Ra₂BaWO₆ (Fm-3m) was studied in r2SCANh, where its average volume per atom equals 17.6 A^3/atom.

Within DFT-r2SCAN, BaAu(CN)₃ (P2₁/m) is found to have an average volume per atom of 18.6 A^3/atom.

Within DFT-r2SCAN, CaGdAu₂ (Fm-3m) is found to have an average volume per atom of 23.4 A^3/atom.

Within r2SCANh, NaSbSe₂ (P-1) is found to have an average volume per atom of 26.7 A^3/atom.

beryllium diboride (Cmcm) was studied in r2SCAN+rVV10, where its average volume per atom equals 7.7 A^3/atom.

Within r2SCAN+rVV10, lithium metavanadate (P2₁/m) is found to have an average volume per atom of 10.6 A^3/atom.

Ti₈CoOs₃ (P4/mmm) was studied in DFT-r2SCAN, where its average volume per atom equals 15.1 A^3/atom.

Within DFT-r2SCAN, Rb₃RhH₄ (I4/mmm) is found to have an average volume per atom of 18.9 A^3/atom.

orthorhombic LaFeO3 (Pnma) was studied in DFT-PBE, where its average volume per atom equals 12.4 A^3/atom. Measurements on it find a volume of 12.10 Å³/atom (50 K, diffraction).

Within DFT-r2SCAN, Ba₂ZrSnO₆ (Fm-3m) (spin-unpolarized) is found to have an average volume per atom of 14.5 A^3/atom.

Within r2SCAN+rVV10, KNiAlF₆ (C2/m) is found to have an average volume per atom of 13.5 A^3/atom.

Within r2SCAN+U, Sr₇Cr₂O₁₁ (I4/mmm) is found to have an average volume per atom of 14.3 A^3/atom.

RaGdMn₂O₅ (P4/mmm) was studied in DFT-r2SCAN, where its average volume per atom equals 13.3 A^3/atom.

strontium molybdate (P4/nbm) was studied in DFT-r2SCAN, where its average volume per atom equals 14.6 A^3/atom. Experiment gives SrMoO4 (I41/a) a volume of 14.55 Å³/atom (diffraction).

Within DFT-PBE, Ta₂CoB₂ (P4/mbm) (spin-unpolarized) is found to have an average volume per atom of 11.2 A^3/atom.

Ta₂Bi (P-3m1) was studied in r2SCAN+rVV10, where its average volume per atom equals 24.9 A^3/atom.

K₉Pb (P-3m1) (spin-unpolarized) was studied in DFT-r2SCAN, where its average volume per atom equals 71.3 A^3/atom.

Within DFT-r2SCAN, NaBrF₂ (I-42d) is found to have an average volume per atom of 16.7 A^3/atom.

Within r2SCAN+rVV10, Li₃Ni₂Mn₃O₈ (R-3) is found to have an average volume per atom of 8.9 A^3/atom.

Within r2SCAN+rVV10, NbSiSe4I4 (P-1) is found to have an average volume per atom of 34.6 A^3/atom.

Within DFT-r2SCAN, Sr₂FeRuO₆ (I4/mmm) is found to have an average volume per atom of 12.1 A^3/atom.

Gd₂RhPd₃Sn₂ (R3m) was studied in DFT-PBE, where its average volume per atom equals 19.7 A^3/atom.

TlLuMo2O8 (P-3m1) was studied in DFT-r2SCAN, where its average volume per atom equals 19.0 A^3/atom.

Zr3MnN (Cmcm) was studied in r2SCAN+rVV10, where its average volume per atom equals 17.1 A^3/atom.

Within r2SCAN+D4, La2AlO3N (I4mm) is found to have an average volume per atom of 12.9 A^3/atom.

Within DFT-PBE, RbWF₇ (R3m) is found to have an average volume per atom of 30.8 A^3/atom.

Tl4Mg3Mn2S7 (P3m1) was studied in DFT-r2SCAN, where its average volume per atom equals 24.1 A^3/atom.

PbB₂O₃F₂ (Pc) was studied in r2SCAN+rVV10, where its average volume per atom equals 10.1 A^3/atom.

ordered Li₃Sb₀.₅As₀.₅ (I4₁/amd) was studied in DFT-r2SCAN, where its average volume per atom equals 15.9 A^3/atom.

germanium dioxide (P-6m2) was studied in DFT-HSE06, where its average volume per atom equals 10.9 A^3/atom. In experiments on GeO2 (P42/mnm), the volume is 9.26 Å³/atom (diffraction).

ThHf2O6 (P321) was studied in r2SCAN+rVV10, where its average volume per atom equals 11.9 A^3/atom.

Within r2SCAN+D4, HgCdAsBr (Pmma) is found to have an average volume per atom of 30.9 A^3/atom.